According to r2SCAN meta-GGA, Sc4PSe3 (Pm-3m) (+2% biaxial strain in the (111) plane) has a lattice constant a of 5.461 Å, a density of 4.570 g/cm³, a mean distance to the nearest neighbour of 2.730 Å, a shortest distance from Se to its first shell of neighbours of 2.730 Å, a longest distance from Se to its first shell of neighbours of 2.730 Å and a strain normal to the (111) plane of -1.720 %. According to r2SCAN meta-GGA, MgScPdNi (F-43m, no. 216) has a lattice constant a of 6.326 Å, a density of 6.149 g/cm³ and a mean distance to the nearest neighbour of 2.739 Å. At the r2SCAN meta-GGA level, Ta3Tl (P4/mmm) (at 1.5 GPa) shows a lattice constant a of 3.441 Å, a lattice constant c of 6.342 Å, a density of 16.52 g/cm³, a mean distance to the nearest neighbour of 2.871 Å, a shortest distance from Tl to its first shell of neighbours of 2.978 Å and a longest distance from Tl to its first shell of neighbours of 3.441 Å. According to r2SCAN meta-GGA, palmierite-type Ba₃Nb₂O₈ has a lattice constant a of 6.062 Å, a lattice constant c of 21.36 Å, a density of 5.319 g/cm³, a mean distance to the nearest neighbour of 2.030 Å, a shortest distance from Nb to its first shell of neighbours of 1.836 Å and a longest distance from Nb to its first shell of neighbours of 1.852 Å. Measurements on Ba3Nb2O8 (R-3m) find a = 6.048, c = 21.289 Å (diffraction). At the r²SCAN+rVV10 level, InSb₃Se₃Te₃ (Pm, no. 6) shows a lattice constant a of 7.172 Å, a lattice constant b of 4.150 Å, a lattice constant c of 10.21 Å, a density of 6.148 g/cm³, a mean distance to the nearest neighbour of 2.839 Å and a β of the conventional cell of 102.2 °. At the HSE06 hybrid DFT level, calcium fluoride (CaF₂) (Fm-3m, no. 225) shows a lattice constant a of 5.468 Å, a density of 3.173 g/cm³, a mean distance to the nearest neighbour of 2.368 Å and a mean distance from Ca to its 8 nearest neighbours of 2.368 Å. Experiment gives it a = 5.463 Å and a density of 3.18 g/cm³ (natural). According to r2SCAN meta-GGA, lithium chloride (LiCl) (P6₃/mmc, no. 194) has a lattice constant a of 4.162 Å, a lattice constant c of 5.235 Å, a density of 1.793 g/cm³, a mean distance to the nearest neighbour of 2.403 Å and a mean distance from Li to its 5 nearest neighbours of 2.489 Å. In the lab, LiCl (cubic, Fm-3m) shows a density of 2.07 g/cm³ (298 K). According to r2SCAN meta-GGA, B11 TiAu (+2.4% [001] uniaxial strain) has a lattice constant a of 3.296 Å, a lattice constant c of 6.233 Å, a density of 12.01 g/cm³, a mean distance to the nearest neighbour of 2.719 Å, a shortest distance from Ti to its first shell of neighbours of 2.719 Å and a longest distance from Ti to its first shell of neighbours of 3.296 Å. In the lab, unstrained TiAu (P4/nmm) shows a = 3.335, c = 6.028 Å.